First-principles data

formula, space group, case, functional, remark, average volume per atom [Å³ per atom], measured
AlSb, -, +2% biaxial strain parallel to (001), SCAN, -, 30.0, unstrained AlSb (F-43m): volume = 28.86 Å³/atom (diffraction)
orthorhombic InS, -, -, DFT-LDA, -, 22.0, volume = 23.29 Å³/atom (diffraction)
hexagonal InGaSeTe, P-6m2, under 4 GPa, optB88-vdW, -, 28.2, -
monoclinic HfTiIr2Si4, Pm, "ε_[010] = -2%, uniaxial", DFT (r2SCAN), -, 14.6, -
tetragonal Zn2SiO4, I-42d, -, rigid-ion Morse (force field), -, 11.3, Zn2SiO4 (R-3): volume = 12.46 Å³/atom (diffraction)
cubic Li2WO4, Fd-3m, -, SevenNet-l3i5 (machine-learned potential), -, 11.4, Li2WO4 (C2/c): volume = 10.36 Å³/atom (diffraction)
hexagonal RuAl5Cu, P-6m2, -, DFT (PBE), "doubtful: the k-mesh, or the interpolation on it, may be too coarse", 15.2, -
orthorhombic SiGe3O8, Immm, -2% biaxial strain parallel to (001), DFT-LDA, -, 8.6, -
AlB2N2Sb, Cm, -, rVV10, -, 16.2, -
rock salt HfN, Fm-3m, +1.5% biaxial strain parallel to (001), SCAN, -, 11.6, unstrained HfN (Fm-3m): volume = 11.53 Å³/atom (diffraction)
cubic In4P3N, P-43m, -1.6% biaxial strain parallel to (001), MACE-MPA-0 (machine-learned potential), -, 23.1, -
tetragonal MgMnS2, P-4m2, -, r2SCAN+rVV10, -, 21.8, -
B5N2As3, Imm2, -, DFT (PBE), -, 10.4, -
trigonal Y2CdSe4, P3m1, under 1.5 GPa, DFT (PBE), -, 33.2, -
MgInAlO4, R3m, -, MACE-MPA-0 (machine-learned potential), -, 11.5, -
cubic KBH4, F-43m, "ε_[110] = -1%, uniaxial", DFT (PBE), -, 12.5, unstrained KBH4 (P42/nmc): volume = 12.01 Å³/atom (diffraction)
orthorhombic HfTiN2, Pmmn, -1.5% biaxial strain parallel to (001), PET-OMat-S (machine-learned potential), -, 10.6, -
GaBP2, P3m1, +2% biaxial strain in the (0001) plane, PW91, -, 16.8, -
LiV2O4 spinel, -, relaxed from Fd-3m, vdW-DF, -, 10.6, "volume = 10.00 Å³/atom (295 K, diffraction)"
chalcopyrite MgSiAs2, -, -, SevenNet-0 (machine-learned potential), -, 24.1, -
trigonal SnSeTe, P-3m1, -, vdW-DF-cx, -, 29.3, -
cubic YFe3Ni4O12, Im-3, -, PBE+U, -, 10.1, -
trigonal Fe3Co2Ni, P-3m1, -, EAM (force field), -, 11.4, -
marcasite-type FeP2, Pnnm, -, DFT (PBEsol), -, 12.3, -
cubic GaSc3N4, P-43m, -, AM05, -, 13.5, -
orthorhombic NbVSi2, Pmmm, -, DFT (PBE), -, 14.5, -
trigonal Zn2SSe, P3m1, -, vdW-DF-C09, -, 21.5, -
monoclinic CdHgZn3Te5, Cc, -, PET-OMAD-S (machine-learned potential), -, 30.4, -
hexagonal Ni2SSe, P-6m2, -, MACE-MPA-0 (machine-learned potential), -, 14.5, -
layered perovskite Li2SrTa2O7, I4/mmm, -, DFT (r2SCAN), -, 11.8, volume = 11.83 Å³/atom (diffraction)
trigonal Cd3SeTe2, P3m1, "ε_[0001] = -3.6%, uniaxial", PET-MAD-S 1.6 (machine-learned potential), -, 32.6, -
wurtzite MgS, P63mc, -, DFT (PBE), -, 23.1, MgS (Fm-3m): volume = 17.61 Å³/atom (diffraction)